crystal, space group, functional, volume per atom [Å3/atom], expt.
La2Sn2O7 pyrochlore, -, DFT (r2SCAN), 14, -
TlIn4, No. 87, r²SCAN+rVV10, 26, -
As8Se3, R-3m, r²SCAN+D4, 23, -
Zn2SnO4, P4122, r²SCAN+rVV10, 11, -
Mg2CdTe3, Cc, r²SCAN+rVV10, 34, -
TaWB, No. 63, DFT (r2SCAN), 13, -
chalcopyrite ZnGeP2, No. 122, DFT (r2SCAN), 20, volume = 20.05 Å³/atom (diffraction)
CaSnF6, No. 225, DFT (r2SCAN), 19, -
BaAg4Te3, No. 123, r²SCAN+rVV10, 27, -
Li2CaGeO4, No. 121, DFT (r2SCAN), 11, volume = 10.89 Å³/atom (diffraction)
Nb5C4, No. 87, DFT (r2SCAN), 12, -
beta-Ba2TiO4, -, DFT (r2SCAN), 18, volume = 17.61 Å³/atom (diffraction)
Mg2VO4, No. 139, DFT (r2SCAN), 11, -
BaSiTeO6, P312, hybrid DFT (HSE06), 14, -
Y2HfN3, No. 164, DFT (r2SCAN), 13, -
ZnGaAlS4, I-4, DFT (r2SCAN), 21, -